Calculations on Na2AuGaF6 (C2/m) (-1% biaxial strain in the (100) plane) with r²SCAN yield a computed lowest direct band-gap energy E$_{dir}$ of 3.537 eV.

With HSE06+D3(BJ), we obtain for SOBr$_2$ (P2$_1$/m) a computed lowest direct band-gap energy E$_{dir}$ of 3.611 eV.

With HSE06, we obtain for rhombohedral Lu$_6$MoO$_{12}$ (R$\bar{3}$) a computed lowest direct band-gap energy E$_{dir}$ of 3.725 eV, a shear modulus (VRH average) of 70.52 GPa, a modulus of elasticity (Hill average) of 184.5 GPa, a c$_{11}$ of 246.4 GPa, a c$_{12}$ of 130.4 GPa and a c$_{13}$ of 100.9 GPa.

Calculations on KBaP (F$\bar{4}$3m) (+2.4% equibiaxial strain in (110), other strain components zero) with r²SCAN yield a computed lowest direct band-gap energy E$_{dir}$ of 1.544 eV.

Calculations on InGaAlSb$_3$ (Cm) (-3% uniaxial deformation along [001]) with r²SCAN yield a computed lowest direct band-gap energy E$_{dir}$ of 0.671 eV.

Calculations on C3I3N3 (R-3c) (at 3 GPa) with HSE06+D3 yield a computed lowest direct band-gap energy E$_{dir}$ of 3.305 eV.

Calculations on BaSrO2 (P-6m2) (+1% uniaxial strain along [11-20]) with HSE06@PBE yield a computed lowest direct band-gap energy E$_{dir}$ of 4.468 eV.

With HSE06, we obtain for CsMg$_2$Cd$_2$As$_3$ (Pmmm) a computed lowest direct band-gap energy E$_{dir}$ of 1.334 eV.

With MS2, we obtain for MgSc$_2$SnO$_6$ (P$\bar{6}$m2) a computed lowest direct band-gap energy E$_{dir}$ of 1.544 eV.

With HSE06, we obtain for ordered AlP$_{0.6}$As$_{0.4}$ (C2) a computed lowest direct band-gap energy E$_{dir}$ of 2.598 eV and a harmonic mean of the directional hole effective masses of 0.313 m_e.

With HSE06, we obtain for MoO3 (Cmcm) (+2% uniaxial strain along [100]) a computed lowest direct band-gap energy E$_{dir}$ of 1.816 eV. Experimentally, MoO3 (orthorhombic alpha-MoO3, Pnma) has a smallest direct gap of 3.2 eV (nanostructure, diffuse reflectance spectroscopy).

With HSE06, we obtain for ordered Sn$_{0.4}$Ge$_{0.6}$S$_{0.2}$Se$_{0.8}$ (R3m) (+2.4% equibiaxial strain in (10$\bar{1}$0), other strain components zero) a computed lowest direct band-gap energy E$_{dir}$ of 0.671 eV, an energy relative to the unstrained structure of 6.701 meV per atom and a mean in-plane normal stress in the tension-positive convention of 1.797 GPa.

Calculations on Ba$_5$Hf$_4$O$_{13}$ (I4/mmm) (+2% uniaxial deformation along [001]) with SG4 yield a computed lowest direct band-gap energy E$_{dir}$ of 3.770 eV.

Calculations on MgAlInPbO$_6$ (R3) with LDA yield a computed lowest direct band-gap energy E$_{dir}$ of 1.630 eV.

Calculations on CdGaAlSe$_2$TeS (P1) with TPSSh yield a computed lowest direct band-gap energy E$_{dir}$ of 2.259 eV.

With GW (G0W0 from r2SCAN), we obtain for ordered SrZr$_{0.5}$Ti$_{0.5}$O$_3$ (P4/mmm) (same cell size and shape as Ca$_2$ZrTiO$_6$) a computed lowest direct band-gap energy E$_{dir}$ of 4.065 eV.

Calculations on CsNa$_2$TaSe$_3$O (Cm) (at 2 GPa) with HSE06 yield a computed lowest direct band-gap energy E$_{dir}$ of 3.567 eV and a harmonic mean of the directional hole effective masses of 1.044 m_e.

With r2SCAN+rVV10, we obtain for SnHg$_3$Se$_4$ (I$\bar{4}$2m) (+1% uniaxial deformation along [100]) a computed lowest direct band-gap energy E$_{dir}$ of 1.184 eV.

Calculations on GaBN$_2$ (P3m1) with HSE06 yield a computed lowest direct band-gap energy E$_{dir}$ of 4.778 eV and a harmonic mean of the directional hole effective masses of 0.692 m_e.

Calculations on CaCoF5 (C2/m) (-1% biaxial strain in the (001) plane) with PBEsol (remark: doubtful: the gap is so narrow that the bands may be crossed or inverted) yield a computed lowest direct band-gap energy E$_{dir}$ of 0.180 eV.

With EV93, we obtain for Zn$_6$S$_5$Se (P31m) a computed lowest direct band-gap energy E$_{dir}$ of 2.739 eV.

Calculations on Pb$_5$ZnS$_3$Te$_3$ (P3m1) with evGW0@r2SCAN yield a computed lowest direct band-gap energy E$_{dir}$ of 1.259 eV and an optical transition energy (median) of 3.002 eV.

With HSE12s, we obtain for ZrSe$_3$ (P2$_1$/m) a computed lowest direct band-gap energy E$_{dir}$ of 1.371 eV.

With DD-RSH-CAM, we obtain for 27H-SiC (P3m1) (+1% uniaxial deformation along [11$\bar{2}$0]) a computed lowest direct band-gap energy E$_{dir}$ of 4.259 eV. Experimentally, unstrained SiC (3C, F-43m) has a smallest direct gap of 5.8 eV (X5v-X1c critical point transition, assigned with band calculation, reflectivity).

With HSE06, we obtain for PbGe$_2$SSe$_2$ (Imm2) (at 2 GPa) a computed lowest direct band-gap energy E$_{dir}$ of 0.472 eV and an optical transition energy (median) of 2.850 eV.

With HSE06, we obtain for Nb2MoO8 (Cmm2) (-2.4% uniaxial strain along [010]) a computed lowest direct band-gap energy E$_{dir}$ of 3.176 eV, an energy relative to the unstrained structure of 7.866 meV per atom and a σ (uniaxial, tension positive) of -7.377 GPa.

Calculations on BaYSe2Cl (P4/mmm) with CAM-B3LYP yield a computed lowest direct band-gap energy E$_{dir}$ of 5.514 eV.

With TM, we obtain for C$_6$H$_8$Ga$_2$O$_4$ (P$\bar{1}$) a computed lowest direct band-gap energy E$_{dir}$ of 3.522 eV.

With TM, we obtain for C$_{10}$H$_{22}$Cl$_4$Se$_2$Sn (C2/c) a computed lowest direct band-gap energy E$_{dir}$ of 3.177 eV.

With evGW0@r2SCAN, we obtain for ordered KInI$_{0.5}$Br$_{2.5}$ (P1) a computed lowest direct band-gap energy E$_{dir}$ of 2.937 eV.

With LDA, we obtain for Sr$_3$Sb$_2$O$_8$ (R$\bar{3}$m) (+2% biaxial strain parallel to (0001)) a computed lowest direct band-gap energy E$_{dir}$ of 2.550 eV.

With HSE06, we obtain for wurtzite AlP (-1.5% biaxial strain parallel to (0001)) a computed lowest direct band-gap energy E$_{dir}$ of 3.516 eV. In the lab, unstrained AlP (F-43m) shows a smallest direct gap of 3.6 eV (298 K, at zone centre).